First-principles data

- FeCo, (110) thin film, approximately 12 Å thick, with Ti on the outermost Fe sites: r²SCAN (remark: doubtful) net magnetic moment 1.59 μB per atom
- MnYSi(100) surface (P4/nmm), film 9.7 angstroms in thickness: GGA-PBE net magnetic moment 0.67 μB per atom
- NbTaHfTiO8 (P-1): AM05 net magnetic moment 0.06 μB per atom
- Fe2KAs2(101) surface (I4/mmm), film 3.6 angstroms in thickness: GGA-PBE net magnetic moment 0.87 μB per atom
- V2O2ClBr (Pmm2): LDA net magnetic moment 0.67 μB per atom
- CoHfSi(110) surface (F-43m), film 4.0 angstroms in thickness: GGA-PBEsol net magnetic moment 0.00 μB per atom
- SnCuMn2 (Ama2): GGA-PBEsol net magnetic moment 1.09 μB per atom
- tetragonal dimanganese arsenide: GGA-PBEsol net magnetic moment 1.67 μB per atom
- CsCl-type TiCo(110) surface, film 8.4 angstroms in thickness: GGA-PBE (remark: doubtful) net magnetic moment 0.12 μB per atom
- PdMnGe (P-62m): LDA net magnetic moment 1.06 μB per atom [lab value: net moment 1.17 μB/atom (at 6 K)]
- D03 GaFe3(110) surface, film 8.0 angstroms in thickness: GGA-PBEsol net magnetic moment 1.68 μB per atom
- MnCrTe2 (P-3m1): GGA-PBE net magnetic moment 1.84 μB per atom